Calculated properties

rhombohedral NiO3Ti (space group R3) by HSE06 => calculated bandgap energy 2.93 eV
UV2O6 (space group C2/m) by r²SCAN => total magnetic moment per atom 0.44 μB per atom
monoclinic Ga2Ge2Te7 (space group C2/m) by r²SCAN => average volume per atom 38.1 A^3/atom
trigonal Ga2N3P3Sc4 (space group P3m1) by GGA-PBEsol => average volume per atom 17.6 A^3/atom
AgInSe2 (space group P3m1) by PET-OMAD-S (machine-learned potential) (remark: without LO-TO splitting) => highest optical phonon frequency at Γ 219 cm-1; vs measured: AgInSe2 (I-42d): highest zone-centre phonon 219 cm⁻¹ (single crystal, polarised far-infrared reflectivity at room temperature)
W2Ru5Ni (space group Amm2) by HSE12 => electronic DOS in a window of about ±0.2 eV centered on the Fermi energy 0.310 states/eV per atom
trigonal AsGa4N2Sb (space group P3m1) by MACE-MPA-0 (machine-learned potential) => bulk modulus B0 49 GPa
rhombohedral Fe9ScY2 (space group R-3m) by SevenNet-0 (machine-learned potential) => elastic constant C44 37.92 GPa, Poisson's ratio (Hill) 0.307, isotropic aggregate VP 4.728 km/s, transverse elastic wave velocity in the polycrystal 2.497 km/s, Debye characteristic temperature from elastic data 338.7 K
trigonal Nb2O6Sr (space group P-31m), biaxially strained by -1.6% in the (0001) plane by vdW-DF2 (remark: doubtful) => mh* (harmonic average over directions) 3.663 m0
tetragonal GeHfO7Sr3 (space group I4mm) by MACE-MPA-0 (machine-learned potential) => heat of formation -2.94 eV/atom
trigonal Co3Cu5Pt4 (space group P3m1), uniaxially strained by +0.75% along [11-20] by GGA-PBEsol => calculated bandgap energy 0.00 eV
tetragonal CoMnZn2 (space group I4/mmm) by PET-OMat-S (machine-learned potential) => elastic constant C44 89.49 GPa, Poisson's ratio (Hill) 0.327
tetragonal tungsten bronze K3Li2Nb5O15 (space group P4/mbm), biaxially strained by +3% in the (110) plane by HSE06 => calculated bandgap energy 2.93 eV; vs measured: unstrained K3Li2Nb5O15 (P4bm): band gap 3.2 eV (298 K)
Mg3TeSe2 (space group Immm), -1% biaxial strain in the (010) plane by HSE06 => average electron effective mass 0.26 m0
trigonal CuGeIn2O5 (space group P3m1), using the Sc2CuGeO5 cell parameters by PBEsol+DMFT => maximum dynamically screened moment of a d shell in the paramagnetic state 0.000 μB, largest instantaneous d-electron local moment 0.186 μB, quasiparticle mass renormalization 1.000
cubic Fe2MnPd (space group Fm-3m), at 5 GPa by GGA-PBEsol => average Fermi velocity 1.774 10⁵ m/s, max. atomic spin moment ms 2.605 μB